DFT results

r²SCAN+rVV10 gives B2 CsCl a high-frequency dielectric constant ε_∞ of 2.79. Measurements on it find an electronic permittivity of 2.6.

r2SCAN gives orthorhombic Mn2SiO4 (Pnma) a bulk elastic modulus of 129 GPa. As measured, it has a bulk modulus of 127.88 GPa (olivine, single crystal, 298 K, isothermal, Hill average of single-crystal constants, resonance).

optB88-vdW predicts that orthorhombic HgSO4 (Pmn21) has a computed E_g (direct) of 1.74 eV.

PBE0 predicts that BeTe (F-43m) (on the r2SCAN structure) has a computed E_g (direct) of 5.16 eV. In experiments on it, the smallest direct gap is 4.1 eV (298 K).